Formula	Symmetry	observed	Theory	Bulk modulus [GPa]
tetragonal Mg2Rh	I4/mmm	-	r2SCAN	72
monoclinic CaPuO2I	P21/m	-	r2SCAN	43
Sc3ZrB8	P6/mmm	-	r2SCAN	207
MgIn3Ga	P-1	-	r2SCAN	44
cubic Laves phase YbFe2	Fd-3m	-	r2SCAN	71
Mg2NbRh4In	P4/mmm	-	r2SCAN	171
hexagonal vanadium diboride	-	bulk modulus = 262 GPa (high-pressure X-ray diffraction)	r2SCAN	297
monoclinic Ba2AuIn3	Cm	-	r2SCAN	37
Rh2O3	R-3c	-	r2SCAN	251
tetragonal La4ZnSe3	I4/mmm	-	r²SCAN+rVV10	67
orthorhombic Ca2AgGeSi2	Fmmm	-	r2SCAN	65
Hf2TaRh	P4/mmm	-	r2SCAN	169